Calculated properties

AM05+SOC gives SrRhO6At (P312, #149) a calculated widest gap near the Fermi level of 0.959 eV and a calculated gap between filled and empty levels of 0.497 eV. HSE06 predicts that an Al_Ga⁰ center (site 2 of 3) in In2Ga3Al3N8 (Cm, #8) (32-atom cell) has a calculated widest gap near the Fermi level of 2.683 eV and a calculated gap between filled and empty levels of 2.683 eV. AM05 predicts that a Sn_Ga center in perovskite YGaO3 (1 in 8) has a calculated widest gap near the Fermi level of 3.320 eV and a calculated gap between filled and empty levels of 0.000 eV. r2SCAN gives a V_P⁰ center in Fr2AsP2 (Fmmm, #69) (30-atom cell) a calculated widest gap near the Fermi level of 0.298 eV and a calculated gap between filled and empty levels of 0.298 eV. B3LYP gives MgCu2SiSe4 (Pmn21) a calculated widest gap near the Fermi level of 2.227 eV and a calculated gap between filled and empty levels of 2.227 eV. PBEsol gives a P_Se center (next to 3 Cd and 1 Zn) in Cd3Zn5S5Se3 (Pm, #6) (1 in 6) (remark: doubtful) a calculated widest gap near the Fermi level of 0.779 eV. HSE06 predicts that CdHgZn2S4 (P-42m, #111) has a calculated widest gap near the Fermi level of 2.007 eV and a calculated gap between filled and empty levels of 2.007 eV. DD-PBE0 gives an As_Al⁰ center (site 3 of 6) in GaAl6PAs6 (R3m, #160) (42-atom cell) (remark: doubtful) a calculated widest gap near the Fermi level of 0.817 eV. HSE06 predicts that Mn substituting for Fe in AgFeF4 (Cmcm) (1 in 6) (remark: not the ground state) has a calculated widest gap near the Fermi level of 3.184 eV, a calculated gap between filled and empty levels of 3.184 eV, a net spin moment of the cell of 29 μB and a largest spin moment on one atom of 4.258 μB. LDA predicts that a Zn_Ga center (site 1 of 3) in InGa3S4 (R3m, #160) (1 in 12) has a calculated widest gap near the Fermi level of 0.684 eV and a calculated gap between filled and empty levels of 0.000 eV. DD-RSH-CAM predicts that a V_Ti⁰ center in Ca2TiO4 (Fddd, #70) (28-atom cell) (remark: doubtful: the run may have ended in a false, metastable or unconverged electronic or spin state) has a calculated widest gap near the Fermi level of 1.821 eV, a calculated gap between filled and empty levels of 1.561 eV, a net spin moment of the cell of 4 μB and a largest spin moment on one atom of 1.047 μB. HSE06 gives Cs2K2HgSb2 (R-3m, #166) a calculated widest gap near the Fermi level of 1.330 eV and a calculated gap between filled and empty levels of 1.330 eV. LDA gives MgInAlO4 (Cm, #8) a calculated widest gap near the Fermi level of 2.364 eV and a calculated gap between filled and empty levels of 2.364 eV. DD-RSH-CAM gives HgZnSSe (P2221) a calculated widest gap near the Fermi level of 1.432 eV and a calculated gap between filled and empty levels of 1.432 eV. r2SCAN+rVV10 gives BaNi2As2O8 (R-3, #148) a calculated widest gap near the Fermi level of 2.740 eV and a calculated gap between filled and empty levels of 2.740 eV. HISS predicts that a Cd_Zn center in ilmenite-type ZnTiO3 (R-3, #148) (12.5% Cd) has a calculated widest gap near the Fermi level of 5.646 eV and a calculated gap between filled and empty levels of 5.646 eV. Measurements on undoped ZnTiO3 (R-3) find a band gap of 3.1 eV. r2SCAN+rVV10 predicts that a Pd_Sc center (site 1 of 2) in Sc2S3 (Fddd, #70) (1 in 16) has a calculated widest gap near the Fermi level of 0.510 eV and a calculated gap between filled and empty levels of 0.510 eV. Experimentally, undoped Sc2S3 (Fddd) has a band gap of 2.53 eV (powder, diffuse reflection spectroscopy). HISS predicts that a Se_Te⁰ center (site 1 of 3) in a sheet of InGa5Te3Se3 (36-atom cell) has a calculated widest gap near the Fermi level of 2.711 eV and a calculated gap between filled and empty levels of 2.711 eV. HSE06 predicts that Ga4AlAs3Sb2 (Cm, #8) has a calculated widest gap near the Fermi level of 0.361 eV and a calculated gap between filled and empty levels of 0.361 eV. HSE06 gives a Pd_Bi center in Bi2O2Se (I4/mmm, #139) (1 in 10) a calculated widest gap near the Fermi level of 1.657 eV and a calculated gap between filled and empty levels of 0.000 eV. r2SCAN+D3(BJ)-ATM gives a V_In⁰ center in InGaBP3 (Cm, #8) (36-atom cell) a calculated widest gap near the Fermi level of 0.221 eV and a calculated gap between filled and empty levels of 0.000 eV. rVV10 predicts that Ga4SeS3 (P-6m2, #187) has a calculated widest gap near the Fermi level of 0.841 eV and a calculated gap between filled and empty levels of 0.841 eV. GW (G0W0@r2SCAN) gives La2CdZnAs2O2 (P-4m2) a calculated widest gap near the Fermi level of 1.760 eV and a calculated gap between filled and empty levels of 1.760 eV. GW (G0W0@r2SCAN) gives HfGe2SiO8 (Pm, #6) a calculated widest gap near the Fermi level of 4.031 eV and a calculated gap between filled and empty levels of 4.031 eV.